First-principles data

Measurements on Cs2CuNbSe4 (Fddd) find a volume of 33.39 Å³/atom (293 K, diffraction). We ran BLYP on Cs₂CuNbSe₄ (No. 70) and found that its volume is 39.1 Å³/atom. Experiment gives Mo (Im-3m) a volume of 15.58 Å³/atom (diffraction). We ran vdW-DF2 on Mo (No. 229) and found that its volume is 16.8 Å³/atom. Measurements on Bi2Te3 (R-3m) find a volume of 33.95 Å³/atom (diffraction). When tellurobismuthite (Bi₂Te₃) is calculated with BLYP (remark: it relaxed far from the starting structure), the volume is 59.2 Å³/atom. When hexagonal CrH (No. 194) is calculated with r2SCAN0, the volume is 9.0 Å³/atom.